Calculated properties

| Formula | Symmetry | Theory | Remark | Result | experimental value |
|---|---|---|---|---|---|
| Ba2Nb2O7(0 1 0) surface | Cmcm | r2SCAN meta-GGA | - | ionization potential 7.16 eV | - |
| monoclinic gadolinia | - | r2SCAN meta-GGA | - | free path beyond which half of the heat is carried at 300 K by the Boltzmann equation in r2SCAN 18.7 nm; share of the heat-carrying phonons' scattering that is by four-phonon collisions at 300 K by the Boltzmann equation in r2SCAN 16.7 % | - |
| HgSeTeZn(02-21) surface | R3m | r2SCAN+rVV10 | - | surface energy 0.48 J/m² | - |
| BaCu2O2 | I41/amd | Boltzmann equation in the hybrid HSE06 | - | share of the lattice thermal conductivity that is tunnelling between modes at 300 K by the Boltzmann equation in HSE06 12.91 %; ratio of the best direction's lattice thermal conductivity to the worst's at 300 K by the Boltzmann equation in HSE06 1.55; lattice thermal conductivity in its worst direction at 300 K by the Boltzmann equation in HSE06 1.84 W/(m K); mean width of the phonons, as a share of their frequency, in HSE06 at 300 K 4.7 %; mean lattice thermal conductivity at 300 K by the Boltzmann equation in HSE06 2.51 W/(m K) | - |
| BBaS3 | P1 | HSE06 hybrid DFT | - | computed least direct gap 2.65 eV | - |
| AgAsCu2S4(1 2 0) surface | Pmn2_1 | r2SCAN meta-GGA | - | surface energy 0.33 J/m² | - |
| spinel magnesium scandium selenide | - | QSGW with the vertex | - | band gap by QSGW with the vertex 2.79 eV; least direct gap by QSGW with the vertex 2.79 eV | optical gap = 2.3 eV (a weak edge, below a stronger one near 2.8 eV, at 295 K, from a Tauc plot of absorption, on a powder) |
| ordered Ga0.5Al0.5Sb | P-4m2 | r2SCAN+rVV10 | - | lattice thermal conductivity in its best direction at 300 K by the Boltzmann equation in r2SCAN 43.34 W/(m K) | - |
| AlNb6Sn | Pm-3 | r2SCAN meta-GGA | the magnetic order is undecided | net moment 0.17 μB per atom | - |
| Ni3Cu5 | Cmmm | r2SCAN meta-GGA | the magnetic order is undecided | net moment 0.00 μB per atom | - |
| Ag2Ga2STe3 | C2 | HSEsol, of the electrons alone, at long wavelengths | - | birefringence 0.044; refractive index 2.873 | - |
| SbSc5Se4 | R-3m | Meep, on r2SCAN | - | wire-grid extinction ratio at 365 nm 11.6 dB; wire-grid transmittance at 365 nm 70 % | - |
| CaGa2Ir2 | P4/nmm | r2SCAN meta-GGA | - | bulk modulus 133 GPa | - |
| chalcopyrite magnesium silicon phosphide | - | r2SCAN+rVV10 | - | computed least direct gap 1.54 eV | band gap = 2.03 eV (chalcopyrite, 298 K, pseudodirect, E perpendicular to c, photoconductivity) |
| Ga2SiTe | I-42d | HSE06+D3 | - | static permittivity 13.4 | - |
| K4BeP2 | R-3m | the Bethe-Salpeter equation for an X-ray absorption spectrum (on r2SCAN's bands) | - | cross-section at the first peak of the Be K edge by the Bethe-Salpeter equation 9.90 Mb | - |